Within PBE+D3, PbGeO3 (Cm, No. 8) (remark: doubtful: it includes the strain energy of another functional's geometry) is found to have a formation energy from the elements of -1.29 eV atom⁻¹.

the MgSnO2(010) surface (P2_1/m, No. 11) (film thickness 7.0 Å) was studied in PBEsol, where its ⟨dNN⟩ equals 2.023 Å, its height difference between the highest and lowest nuclei in the film equals 5.287 Å and its shortest nearest-neighbor distance equals 1.965 Å.

A (110) slab of tetrataenite (NiFe) (film thickness 7.0 Å) was studied in LDA, where its WF equals 4.60 eV.

Within PBE, neutral antisite Bi on the Te sublattice in ScBiO2Te (Fmm2, No. 42) (biaxially strained by -2% in the (110) plane (ordered-cell indices), supercell of 25 atoms) is found to have a calculated maximum bandgap in the neighbourhood of the Fermi energy of 0.461 eV and a calculated E_gap (HOMO-LUMO) of 0.000 eV.

Within PBEsol, FePdAs2Se2 (P2_1, No. 4) is found to have a bulk modulus B0 of 134 GPa.

Within PBEsol, the (110) surface of CoAl3 (P4/mmm) (5.8 Å film) (remark: doubtful) is found to have a mean density of states in a window of roughly ±0.2 eV centred on EF of 0.761 states/eV per atom.

Within PET-OMAD-S (machine-learned potential), the rock-salt ScN(001) surface (Fm-3m, No. 225) (film thickness 6.7 Å) is found to have a surface energy γ of 1.37 J/m^2.

GdY2N3 (P-3m1, No. 164) was studied in SevenNet-l3i5+D3(BJ) (machine-learned potential), where its C44 equals 104.4 GPa.

the W(110) surface (film thickness 13.5 Å) was studied in PW91, where its mean density of states in a window of roughly ±0.2 eV centred on EF equals 0.618 states/eV per atom.

Ag2As2S3Se3 (Cm, No. 8) was studied in PBEsol, where its atomic volume equals 21.7 Å3/atom.

A Ga dopant on a Si site (site 1 of 3) in Si3GeO8 (P1, No. 1) (1 out of 6) was studied in r2SCAN, where its total magnetization of the cell equals 1 μB and its highest spin moment of any atom equals 0.238 μB.

Within WC, TaNb3Ge2Se2 (C2) is found to have an energy relative to the composition-weighted average of Nb2GeSe and Ta2GeSe in their Imm2 forms of 4.582 meV/atom.

Within rev-vdW-DF2, Ge4SSe3 (Pm, No. 6) is found to have a GH of 20.59 GPa, a Young's modulus E in the Hill approximation of 50.38 GPa and a ν_VRH of 0.223.

Experimentally, LaAlO3 (perovskite, R-3c) has a formation enthalpy of -1801.6 kJ/mol, or -3.7345 eV/atom (298 K). LaAlO3 (I4/mcm, No. 140) was studied in PBE, where its formation energy from the elements equals -3.32 eV atom⁻¹.

Neutral H at an interstitial site in W2S3Se (P3m1, No. 156) (vs. pure elements, 24 atoms/cell) was studied in LDA (remark: doubtful: it includes the strain energy of another functional's geometry), where its E_f equals 0.93 eV.

monoclinic InTaO4 was studied in PBEsol (remark: doubtful: a reported test of magnetic order or of stability may not show what is said of it), where its mean In–neighbor distance (8 nearest neighbors) equals 2.438 Å.

Within PBE, neutral H at an interstitial site in B1 TaC (tantalum-rich, 32 atoms/cell) is found to have an E_f of 1.98 eV.

When Ba2CaWO6 (I4/m) is measured, the band gap is 3.6 eV (powder, diffuse reflectance). Within HSEsol, Ba2CaWO6 (I4/m, No. 87) is found to have a calculated maximum bandgap in the neighbourhood of the Fermi energy of 4.313 eV and a calculated E_gap (HOMO-LUMO) of 4.313 eV.

In experiments on PbTe (Fm-3m), the ionisation energy is 5 eV (sum of gap and electron affinity). the rock-salt PbTe(001) surface (film thickness 6.4 Å) was studied in PBEsol (remark: doubtful: the k-points may have missed a band edge, or a crossing of bands), where its E_vac − E_VBM equals 4.45 eV.

A Fe dopant on a Co site in CoNi2S4 (I4_1/amd, No. 141) (1 out of 4) was studied in LAK (remark: doubtful), where its mean density of states in a window of roughly ±0.4 eV centred on EF equals 0.490 states/eV per atom.

Within r2SCAN, CaCdNi5Zn5 (P3m1) is found to have a mean density of states in a window of roughly ±0.4 eV centred on EF of 0.613 states/eV per atom.

Within PBE, Zr substituting for Lu in B2 LuAu (Pm-3m) (6.25% Zr) is found to have an a-axis length of 3.531 Å, an average nearest-neighbor distance at the 8-coordinate dopant site of 2.975 Å and an atomic volume change ΔΩ/Ω0 of -0.619 %.

Within rSCAN, an In dopant on a Ta site in TaMoS3Se (P3m1, No. 156) (1 out of 4) is found to have a mean density of states in a window of roughly ±0.4 eV centred on EF of 0.174 states/eV per atom.

Within HSE06, the AgGaNBr(11-20) surface (R3m, No. 160) (film thickness 8.3 Å) is found to have a calculated energy gap of 1.68 eV.